According to r²SCAN+D4, sodium tetrachloroindate (NaInCl4) (P3m1) has a volume of 24 Å³/atom. According to DFT-LDA, antiperovskite Ni3ZnN (constrained to the Ni3ZnC lattice) has a net magnetic moment of 0.0 μB/atom. At the PBE+D3(BJ) level, ZnTe (F-43m) shows a volume of 28 Å³/atom. Measurements on it find a volume of 28.22 Å³/atom (diffraction). According to MACE-MPA-0 (machine-learned potential), TiMoN2 (P-3m1) has a shear modulus (Hill average) of 151.8 GPa, a Young's modulus (Hill average) of 396.7 GPa, an elastic constant C11 of 552.4 GPa, an elastic constant C12 of 230.3 GPa, an elastic constant C13 of 221.4 GPa and an elastic constant C33 of 622.4 GPa. According to SevenNet-0 (machine-learned potential), ordered Fe2As0.5P0.5 (P4mm) ((001)-plane biaxial strain: +2.4%) has a volume of 12 Å³/atom. According to GGA-PBEsol, VWO5 (I4mm) has a density of 4.526 g/cm³, a mean distance to the nearest neighbour of 1.813 Å, a lattice constant a of 5.087 Å, a lattice constant c of 8.924 Å and a mean distance from the V site to its 5 nearest neighbours of 1.817 Å. At the SevenNet-0 (machine-learned potential) level, Li4HgGeO4 (C2/m) shows a lowest optical phonon at the zone centre (negative if imaginary) of -96.01 cm⁻¹. According to DFT-LDA, ZrReSi (P-62m) (at 3 GPa) has a density of states within about 0.2 eV of the Fermi level of 0.275 states/eV per atom. At the HSEsol level, rutile SnO2 (P42/mnm) (+2.4% biaxial strain in the (110) plane, other dimensions held) shows a calculated band gap of 2.1 eV. In experiments on SnO2 (P42/mnm), the band gap is 3.6 eV (n-type). At the GGA-PBEsol level, PtIr3Sn4 (R3) shows a volume of 18 Å³/atom. According to rSCAN, diamond-cubic germanium (Fd-3m) has a Poisson's ratio (Hill average) of 0.197, a Vickers hardness (empirical estimate) of 8.246 GPa, a longitudinal speed of sound in a polycrystal of 5.254 km/s, a transverse speed of sound in a polycrystal of 3.228 km/s and an elastic Debye temperature of 372.9 K. Experiment gives it a Poisson's ratio of 0.28, a Knoop hardness of 7.65 GPa, a longitudinal speed of sound of 5400 m/s, or 5.4 km/s, a transverse speed of sound of 3.26 km/s and a Debye temperature of 360 K (diamond, mean value). According to r²SCAN, Hf5NbN6 (C2/m) has a mean distance from the Nb site to its 6 nearest neighbours of 2.315 Å. According to AM05, CuAu-I ordered In0.5Ga0.5As (-1.5% [110] uniaxial strain) has an energy relative to the unstrained cell of 0.999 meV/atom and a uniaxial stress, positive in tension of -0.845 GPa. At the SevenNet-0 (machine-learned potential) level, Ta2RuIrO8 (Cmmm) shows a volume of 11 Å³/atom. At the rev-vdW-DF2 level, ordered W0.25Mo0.75S2 (Pmm2) shows a volume of 18 Å³/atom. At the PET-OMat-S (machine-learned potential) level, GaAlNP (Pmm2) shows a volume of 15 Å³/atom. At the PW91 level, TaIr (P4/mmm) (remark: doubtful: it includes the strain energy of another functional's geometry) shows a formation energy of -0.6 eV/atom. According to GGA-PBEsol, β-silicon nitride ((0001)-plane biaxial strain: +1%) has a volume of 11 Å³/atom. When unstrained Si3N4 (P63/m) is measured, the volume is 10.42 Å³/atom (diffraction). At the r²SCAN+rVV10 level, orthorhombic iron(II) selenide (Cmme) shows a largest spin moment on one atom of 2.887 μB. At the optB88-vdW level, MoSnSe4 (P-6m2) shows a density of states within about 0.2 eV of the Fermi level of 0.304 states/eV per atom. At the GGA-PBE level, Ca2CrReO6 (Fm-3m) (remark: doubtful) shows a density of states within about 0.2 eV of the Fermi level of 0.230 states/eV per atom, a spin polarisation near the Fermi level of -99.79 % and a largest spin moment on one atom of 1.951 μB. At the Tersoff (force field) level, 3C-SiC (F-43m) (+4.5% biaxial strain in the (001) plane) shows a volume of 11 Å³/atom. When unstrained SiC (F-43m) is measured, the volume is 10.35 Å³/atom (diffraction). At the GGA-PBE level, Ga3Al2P5 (R3m) (on the lattice of Ga3Al2As5) shows a mean distance to the nearest neighbour of 2.481 Å and a mean distance from the P site to its 4 nearest neighbours of 2.485 Å. At the DFT-LDA level, Ga4As3Bi (Pmm2) (at 8 GPa) shows a density of states within about 0.2 eV of the Fermi level of 0.013 states/eV per atom. According to HSE06@PBE, Ga2Al3P2As3 (Imm2) ((100)-plane biaxial strain: -2%) has a calculated smallest direct gap of 1.973 eV. According to PW91, YHf2Zr (Pmm2) has a density of states within about 0.2 eV of the Fermi level of 0.817 states/eV per atom and a mean Fermi velocity of 2.802 10⁵ m/s. At the DFT-LDA level, gallium orthophosphate (GaPO4) (I-4) (+3.6% [110] uniaxial strain) shows a mean electron effective mass of 1.12 m_e. At the PET-OMat-S (machine-learned potential) level, indium monosulfide (InS) (I4/mcm) (at 2 GPa) shows a volume of 25 Å³/atom. When InS (Pnnm) at ambient pressure is measured, the volume is 23.29 Å³/atom (diffraction). According to PET-OMat-S (machine-learned potential), Hf2Zr2C3N (R-3m) ((0001)-plane biaxial strain: +0.5%) has a volume of 13 Å³/atom. According to GGA-PBEsol, FeNiO2 (C2/m) has a shortest distance from Ni to its first shell of neighbours of 2.084 Å and a longest distance from Ni to its first shell of neighbours of 2.097 Å. At the GGA-PBEsol level, GeSi5C5Sn (R3) shows a formation energy of 0.1 eV/atom. At the SevenNet-0 (machine-learned potential) level, MnFePtCo9 (P3m1) ((0001)-plane biaxial strain: +2%) shows a volume of 12 Å³/atom.